| Compound | Space group | Case | expt. | Method | Remark | Result |
|---|---|---|---|---|---|---|
| Ga<sub>2</sub>AlN<sub>2</sub>As | P3m1 | - | - | PET-OMat-S (machine-learned potential) | - | atomic volume 15.0 Å³/atom |
| SnSSe | - | 2D sheet, +0.8% in-plane biaxial strain | - | DFT-PBEsol | doubtful | electron affinity χ 5.43 eV |
| Sc<sub>4</sub>IrCuAl<sub>2</sub> | R-3m | - | - | DFT-PBE | - | average DOS within approximately ±0.2 eV of the Fermi level 0.601 states/eV per atom |
| W3MoS4Se4 | P-6m2 | - | - | DFT-r2SCAN | doubtful: it includes the strain energy of another functional's geometry | E<sub>f</sub> -0.77 eV per atom |
| HgZnSeTe | P3m1 | (11-20) biaxial strain, ε = -1.5% | - | Stillinger-Weber (force field) | - | atomic volume 27.8 Å³/atom |
| PdNiSi<sub>2</sub> | Pmc2<sub>1</sub> | - | - | MACE-MPA-0 (machine-learned potential) | - | atomic volume 13.4 Å³/atom |
| L12 ScPt<sub>3</sub> | - | - | volume 15.45 Å³/atom (diffraction) | DFT-PBE | - | atomic volume 16.1 Å³/atom |
| HfSiC2 | R3m | - | - | PET-OMAD-S (machine-learned potential) | - | VRH shear modulus G 54.59 GPa; E<sub>Hill</sub> 147.6 GPa; elastic stiffness c11 285.0 GPa; elastic stiffness c12 94.32 GPa; elastic stiffness c13 100.5 GPa; elastic stiffness c33 334.7 GPa |
| In<sub>3</sub>Cu<sub>5</sub>O<sub>4</sub> | C2/m | under 5 GPa pressure | - | DFT-PBE | - | average DOS within approximately ±0.4 eV of the Fermi level 0.144 states/eV per atom |
| Nb<sub>3</sub>TiO<sub>8</sub> | Cmmm | under uniaxial strain of -3% in the [010] direction | - | MACE-MPA-0 (machine-learned potential) | - | strain energy 11.28 meV atom⁻¹; uniaxial stress σ (positive in tension) -9.997 GPa |
| NaCdSb | Pnma | under biaxial strain of +1.6% in the (001) plane, other dimensions fixed | - | DFT-PBEsol | - | lowest zone-centre optic mode frequency (negative when imaginary) 34.13 cm-1 |
| Sn<sub>4</sub>C<sub>3</sub>Ge | Amm2 | - | - | PET-OMAD-S (machine-learned potential) | - | atomic volume 18.7 Å³/atom |
| ordered In<sub>0.5</sub>Ga<sub>0.5</sub>N | Cm | - | - | DFT-PBE | - | hole conductivity effective mass (directional harmonic mean) 0.139 m0 |
| HfZrSnSe6 | P3m1 | - | - | PET-OMat-S+D3(BJ) (machine-learned potential) | - | atomic volume 24.9 Å³/atom |
| ZrVSi<sub>2</sub> | Pmmm | - | - | PET-OMAD-S (machine-learned potential) | - | atomic volume 15.0 Å³/atom |
| A15 Zr<sub>3</sub>Sn | Pm-3n | - | volume 22.31 Å³/atom (diffraction) | WC | - | atomic volume 21.6 Å³/atom |
| α-trizinc diphosphide | P4<sub>2</sub>/nmc | under uniaxial strain of -3% in the [110] direction | - | DFT-PBE | doubtful: the gap is so narrow that the bands may be inverted | average electron effective mass 0.19 m0 |
| Pb4SnSeTe4 | Imm2 | +1.2% uniaxial strain along [001] | - | DFT-PBE | - | average electron effective mass 0.15 m0 |
| TiZr<sub>2</sub>S<sub>6</sub> | - | 2D sheet, +2.4% in-plane uniaxial strain perpendicular to the shortest lattice vector, other dimensions fixed | - | DFT-PBEsol | - | average nearest-neighbor distance 2.483 Å; distance between the outermost atomic planes 2.914 Å; shortest center-to-vertex distance in the S coordination polyhedron 2.434 Å; largest S–ligand distance in the first coordination shell 2.589 Å |
| TiNi<sub>3</sub>Si<sub>3</sub>Ge | Pm | keeping the TiPt<sub>3</sub>Si<sub>3</sub>Ge lattice | - | DFT-PBEsol | - | average DOS within approximately ±0.2 eV of the Fermi level 0.711 states/eV per atom |
| sinoite (disilicon dinitride oxide) | - | uniaxial [100] strain of +2%, laterally clamped | - | DFT (LDA) | - | calculated E<sub>g</sub>^dir 5.539 eV |
| AgAl | P-6m2 | under uniaxial strain of +0.8% in the [0001] direction | - | SCAN | - | average DOS within approximately ±0.2 eV of the Fermi level 0.246 states/eV per atom; mean Fermi velocity ⟨v<sub>F</sub>⟩ 10.11 10⁵ m/s |
| Ba<sub>2</sub>LaAg<sub>5</sub>O<sub>6</sub> | C2/m | - | - | DFT-PBEsol | - | average electron effective mass 0.68 m0 |
| TaNbO<sub>5</sub> | I4mm | - | - | PBE0@PBE | - | calculated E<sub>g</sub>^dir 3.834 eV |
| ScMn<sub>2</sub>O<sub>4</sub> | Imma | - | - | PBE+U | - | unit cell dimension a 6.001 Å; unit cell dimension b 6.238 Å; unit cell dimension c 9.142 Å |
| Ti<sub>2</sub>W<sub>2</sub>Cu | Cm | under uniaxial strain of -1% in the [010] direction | - | DFT-PBEsol | - | average DOS within approximately ±0.2 eV of the Fermi level 1.034 states/eV per atom; strain energy 0.673 meV atom⁻¹; uniaxial stress σ (positive in tension) -1.288 GPa |
| ordered MoSe<sub>0.25</sub>Te<sub>1.75</sub> | Pm | - | - | optB88-vdW | - | average DOS within approximately ±0.4 eV of the Fermi level 0.370 states/eV per atom |
| orthorhombic calcium dibromide | - | - | - | DFT-r2SCAN | - | average electron effective mass 0.80 m0 |
| MoSeTe | P-6m2 | - | - | rSCAN | doubtful: it includes the strain energy of another functional's geometry | E<sub>f</sub> -0.51 eV per atom |
| hafnium(IV) carbide (HfC) | P6<sub>3</sub>mc | - | - | DFT-PBE | - | atomic volume 15.7 Å³/atom |
| CuAu-type In<sub>0.5</sub>Ga<sub>0.5</sub>P | - | - | - | PET-OMat-S (machine-learned potential) | - | E<sub>f</sub> -0.30 eV per atom |
| lead scandium tantalum oxide (Pb<sub>2</sub>ScTaO<sub>6</sub>) | Amm2 | - | - | DFT-PBE | - | atomic volume 14.2 Å³/atom |